When GePd3PtSi3 in Pm is calculated with PBE, the theoretical density is 8.973 g/cc, the average nearest-neighbor distance is 2.464 Å, the cell length a is 5.666 Å, the unit-cell edge length b is 3.555 Å, the c is 6.168 Å and the conventional unit-cell parameter β is 90.09 degrees.
When a neutral Ga-on-V antisite in Sr2GaVO6 in Fm-3m (40-atom cell, from the pure elements) is calculated with PBE, the formation energy is 5.46 eV.
We ran r2SCAN on a free-standing 2D crystal of ordered WSe0.25S1.75 and found that its theoretical max. energy gap near EF is 1.877 eV and its theoretical E_gap (HOMO-LUMO) is 1.877 eV.
We ran PET-OMAD-S (machine-learned potential) on GeSi10Sn in Cm and found that its volume per atom is 21.2 Å³/atom.
When ordered SnSi1.5Ge0.5C2 in Cm is calculated with LDA, the DOS near EF (about ±0.4 eV) is 0.101 states/eV per atom.
We ran r2SCAN+D3(BJ) on Mg5ZnO6 in C2/m (remark: doubtful: it includes the strain energy of another functional's geometry) and found that its heat of formation is -2.84 eV atom⁻¹.
We ran PBEsol on Cd substituting for Ga in GaAl3O6 in R3 (1 in 4) and found that its M_tot per cell is 1 Bohr magnetons and its largest atomic spin magnetic moment is 0.102 Bohr magnetons.
We ran HSE06 on ordered Ba0.5Sr0.5TiO3 in Cm and found that its theoretical VBM–CBM gap is 3.73 eV. Experiment gives Ba0.5Sr0.5TiO3 (alloy, Pm-3m) a band gap of 3.46 eV (film, optical absorption edge).
When FeB-type manganese monoboride in Pnma is calculated with PBE, the cell length a is 5.442 Å, the unit-cell edge length b is 2.981 Å, the c is 4.112 Å, the theoretical density is 6.549 g/cc, the average nearest-neighbor distance is 1.982 Å and the minimum nearest-neighbour distance is 1.803 Å. In the lab, it shows a = 5.563, b = 2.977, c = 4.147 Å (300 K, diffraction, on the paper's own axes) and a density of 6.2 g/cm³ (288 K).
We ran LDA on CoMnP in P-62m and found that its net magnetization is 0.95 μ_B/atom. In the lab, CoMnP (Pnma) shows a saturation moment per atom of 1 μB (approximate).
When Sb_Te (site 1 of 4) in S5Te4 in P1 (with 6.25% antimony) is calculated with PBEsol, the cell length a is 6.541 Å, the unit-cell edge length b is 6.717 Å, the c is 6.659 Å, the mean dopant–neighbour distance over the 2 closest atoms is 2.518 Å and the relative variation of the volume per atom is -1.108 %.
We ran PET-OMat-S (machine-learned potential) on the (11-20) surface of PbGeCSi in R3m (5.8 Å film) and found that its γ_surf is 0.90 J m-2.
We ran PBEsol on neutral V_Al in ordered Sc0.75Al0.25N in Pmmm (biaxial ε∥ = +0.75% in (100) ({110} in cubic indices), 32 atoms/cell, μi from the pure elements) and found that its formation energy is 7.37 eV.
We ran rev-vdW-DF2 on the (0001) surface of corundum-type gallium oxide (13.5 Å slab) and found that its electron affinity (EA) is 4.35 eV. As measured, Ga2O3 (C2/m) has an electron affinity of 4 eV (approximate).
When the (11-20) surface of alpha-bismuth (6.9 Å slab) is calculated with LDA, the γ_surf is 0.58 J m-2. Experiment gives Bi (phase not stated) a mean surface energy of 0.55 J/m² (523 K).
We ran LAK on a neutral Al-on-Ni antisite in TiNi2Al3 in P-3m1 (24-atom cell) and found that its DOS near EF (about ±0.4 eV) is 0.628 states/eV per atom.